LaZnGa2 (R-3m), on the lattice of LaAuGa2; DFT (PBEsol); ρλ perpendicular to the c-axis: 20.39 10⁻¹⁶ Ω m²; ρλ figure of merit for c-axis transport: 17.29 10⁻¹⁶ Ω m²
Ge (Cmcm); optB88-vdW; average volume per atom: 21 A^3/atom [experiment: Ge (Fd-3m): volume 22.63 Å³/atom (diffraction)]
BaMgIn3 (I-4m2), -1% biaxial strain in the (001) plane; r2SCAN meta-GGA; εzz (z normal to the (001) plane): 0.615 %
SrH2S2 (P-3m1); RPA@r2SCAN; heat of formation: -1.1 eV per atom
Ni5SiAs (P4/mmm); HSE03; elastic stiffness constant C33: 257.7 GPa; elastic stiffness constant C44: 93.53 GPa; Poisson's ratio (Voigt–Reuss–Hill average): 0.347; polycrystalline P-wave velocity: 5.975 km/s; transverse wave speed cT in a polycrystalline solid: 2.893 km/s; Debye temperature (elastic): 428.6 K
BaCu2 (P6/mmm); DFT-LDA; average volume per atom: 22 A^3/atom
LaNiAl4Ge2 (R-3m), +2% biaxial strain in the (0001) plane, other dimensions held; AM05; density of states N(E) averaged over approximately EF ± 0.2 eV: 0.250 states/eV per atom
SrCu2Al9 (P6/mmm); HSE06 hybrid DFT (remark: without LO-TO splitting); maximum zone-center phonon frequency (no LO-TO splitting): 424 cm⁻¹
Sc8Zr2LiZn (I4/mmm); DFT (PBEsol); elastic stiffness constant C33: 90.81 GPa; elastic stiffness constant C44: 49.65 GPa; Poisson's ratio (Voigt–Reuss–Hill average): 0.260; polycrystalline P-wave velocity: 5.312 km/s; transverse wave speed cT in a polycrystalline solid: 3.024 km/s; Debye temperature (elastic): 358.6 K
Si5GeSn4 (I-4m2); PET-OMat-S (machine-learned potential) (remark: without LO-TO splitting); maximum zone-center phonon frequency (no LO-TO splitting): 349 cm⁻¹
ordered Cd0.25Hg0.25Zn0.5S (P-42m); PET-OMAD-S (machine-learned potential); lowest zone-centre optic mode frequency (negative when imaginary): 41.92 cm⁻¹
ordered Mg0.5Cd0.5Ga2O4 (F-43m); HSE06 hybrid DFT; calculated smallest valence-to-conduction band gap at the same k-point: 4.073 eV
r-BN, +2% biaxial strain in the (0001) plane; GFN1-xTB (tight binding) (remark: without LO-TO splitting); maximum zone-center phonon frequency (no LO-TO splitting): 1140 cm⁻¹ [experiment: unstrained BN (rhombohedral, ABC stacking, R3m): highest zone-centre phonon 1366 cm⁻¹ (powder, Raman spectroscopy)]
Zr3TaN4 (Pmm2); DFT (PBEsol); Debye temperature (elastic): 616.5 K
ordered AlP0.625Sb0.375 (Pm), on the lattice of Ga8P5Sb3; PET-OMAD-S (machine-learned potential); lowest zone-centre optic mode frequency (negative when imaginary): 44.04 cm⁻¹
NaO3 (P21), +1% uniaxial strain along [001]; PET-OMat-S (machine-learned potential); lowest zone-centre optic mode frequency (negative when imaginary): 87.16 cm⁻¹
ordered Na0.5Li0.5BeSb (P-3m1), +3.6% uniaxial strain along [11-20], other dimensions held; DFT (PBEsol) (remark: without LO-TO splitting); maximum zone-center phonon frequency (no LO-TO splitting): 465 cm⁻¹
chalcopyrite CuBSe2 (I-42d), -4.5% biaxial strain in the (100) plane, other dimensions held; r2SCAN meta-GGA; lowest zone-centre optic mode frequency (negative when imaginary): 65.28 cm⁻¹
YCuSe2 (C2/m); r2SCAN meta-GGA; unit-cell parameter a: 14.56 Å; unit-cell edge length b: 4.070 Å; cell parameter along the c axis: 7.087 Å; density ρ: 5.561 g cm⁻³; mean nearest-neighbour distance: 2.552 Å; cell angle beta (conventional cell): 118.0 ° [experiment: YCuSe2 (trigonal, P-3): density 5.57 g/cm³ (X-ray)]
Li2TlPBr6 (R-3); DD-RSH-CAM; calculated band gap: 3.5 eV
In2GaAs2Sb (P3m1), +1.6% uniaxial strain along [0001]; r2SCAN meta-GGA; average volume per atom: 29 A^3/atom
Ta5Al (Cmmm); EAM (force field) (remark: doubtful: it relaxed to a cell whose proportions differ from the given one's by over 8%); average volume per atom: 18 A^3/atom
RbTlSe (R3m); DFT (PBEsol); Debye temperature (elastic): 113.2 K
Mg3In (P63/mmc); r2SCAN meta-GGA; e-ph resistivity at room temperature (I ∥ ab): 9.797 μΩ cm; phonon contribution to the c-axis resistivity at room temperature: 9.576 μΩ cm; e-ph coupling constant: 0.458; mean free path of electrons at room temperature: 11.67 nm
B2Al2P3As (P3m1); LDA (VWN); conduction-band effective mass: 0.28 mₑ
MnGa2S4 (I-4); r2SCAN+SOC; net magnetization: 0.7 μ_B/atom
LuIn2Al (P4/mmm); HSE12s; lowest zone-centre optic mode frequency (negative when imaginary): 92.32 cm⁻¹
ZrNi2Sn (Fm-3m), on the lattice of NbNi2Sn; r2SCAN meta-GGA; mean nearest-neighbour distance: 2.663 Å; mean Zr-site bond distance (CN = 8): 2.663 Å
NaAg2TiF7 (Cm); DFT (PBEsol) (remark: doubtful: the cell and its end members may not have kept one structure); formation energy referenced to the R3m phases of Ag3TiF7 and Na3TiF7: 4.589 meV per atom
HgCd2SSe2 (P3m1); r2SCAN meta-GGA; lowest zone-centre optic mode frequency (negative when imaginary): -94.72 cm⁻¹
ScInPbI6 (P312); DFT-LDA; heat of formation: -1.2 eV per atom
ordered Y3Zn2In0.5Ga0.5 (C2/m); DFT (PBEsol); average volume per atom: 23 A^3/atom